First-principles data

r2SCAN+D4 run on CuPS3 (P42/mnm), at 4 GPa finished: volume = 18.4 Å³/atom
HSEsol+SOC run on D019 Ni3Sn finished: volume = 12.1 Å³/atom [observed: volume = 12.89 Å³/atom (diffraction)]
r²SCAN run on rhombohedral NaTaO3 (sodium tantalate) (R3c) finished: volume = 11.8 Å³/atom [observed: NaTaO3 (Pnma): volume = 12.54 Å³/atom (diffraction)]
PBEsol run on Hf5Pd3 (P4/mmm) finished: volume = 18.6 Å³/atom
PBEsol run on tetragonal Al2STe2 (I41md) finished: volume = 33.7 Å³/atom
LDA run on ZrSnSSe3 (P3m1) finished: volume = 23.7 Å³/atom
PBEsol run on orthorhombic SnGeSe4 (Cmmm) finished: volume = 25.3 Å³/atom
AM05 run on IrPb (Cmcm) finished: volume = 20.5 Å³/atom [observed: IrPb (P63/mmc): volume = 19.21 Å³/atom (diffraction)]
r2SCAN+D3(BJ) run on hexagonal Ti4Cd3 (P6/mmm) (remark: doubtful) finished: volume = 18.3 Å³/atom
MACE-MPA-0 (machine-learned potential) run on orthorhombic NbTi3N4 (Pmmm) finished: volume = 9.9 Å³/atom
HSE06 run on triclinic Cd2SnPbGe2P2As2 (P1) finished: volume = 24.5 Å³/atom
r2SCAN+D3(BJ)+SOC run on hexagonal SiSn (P63mc) finished: volume = 26.8 Å³/atom
r²SCAN run on hexagonal SrAg3AlGa (P63/mmc) finished: volume = 20.7 Å³/atom
r²SCAN run on tetragonal Si5C (I-4m2), under biaxial strain of +0.75% in the (001) plane finished: volume = 16.6 Å³/atom
PET-OMat-S (machine-learned potential) run on LaTi2Si4 (I4/mmm) finished: volume = 17.1 Å³/atom
MACE-MPA-0 (machine-learned potential) run on rhombohedral In3Al2As5 (R3m), [0001] axis strained uniaxially by +1.5% finished: volume = 27.2 Å³/atom
r²SCAN run on tetragonal MgGa2GeN4 (I-42m), [001] axis strained uniaxially by -1.5% finished: volume = 11.5 Å³/atom
SevenNet-0 (machine-learned potential) run on rhombohedral Co2Ge2STe3 (R3m) finished: volume = 22.5 Å³/atom
CAM-B3LYP run on trigonal PbRuTeO6 (P312), at 10 gigapascals finished: volume = 13.2 Å³/atom
MEAM (force field) run on orthorhombic YPd (Cmcm) finished: volume = 21.7 Å³/atom
PET-OMAD-S (machine-learned potential) run on trigonal RuIr2 (P-3m1) finished: volume = 13.8 Å³/atom
Tersoff (force field) run on zinc-blende beryllium oxide, at 8 gigapascals finished: volume = 7.2 Å³/atom [observed: BeO (P63mc) at ambient pressure: volume = 6.90 Å³/atom (diffraction)]
vdW-DF2 run on orthorhombic CaLaIn4 (Imm2) finished: volume = 31.2 Å³/atom
r²SCAN run on tetragonal Ga2Al3P5 (I-4m2) finished: volume = 20.4 Å³/atom
optPBE-vdW run on monoclinic La4S2TeSeH4 (C2/m) finished: volume = 20.0 Å³/atom
MS-B86bl run on orthorhombic NbWRuC3 (Amm2) finished: volume = 10.5 Å³/atom
PBEsol run on tetragonal Fe2PtPd (P4/mmm), under biaxial strain of +2.4% in the (001) plane finished: volume = 13.6 Å³/atom
PET-OMAD-S+D3(BJ) (machine-learned potential) run on Cd2Mg3S2Te3 (R3m) finished: volume = 28.4 Å³/atom
SOGGA run on monoclinic AlPO4 (aluminum phosphate) (P21) finished: volume = 15.7 Å³/atom [observed: AlPO4 (P3121): volume = 12.86 Å³/atom (diffraction)]
r²SCAN run on monoclinic Rb2KNa3F6 (C2) finished: volume = 17.3 Å³/atom
HSE06 run on 10H-silicon carbide (P3m1), at 8 gigapascals finished: volume = 9.9 Å³/atom [observed: SiC (P3m1) at ambient pressure: volume = 10.34 Å³/atom (diffraction)]
HSE06 run on LuInC3N6 (R3c) finished: volume = 14.8 Å³/atom